How well do first-principles methods describe Cs3Hf2P5S18 (Cc)?

Volume: calculated: r2SCAN+rVV10 27.9 Å³/atom | lab: 27.99 Å³/atom (180 K, diffraction)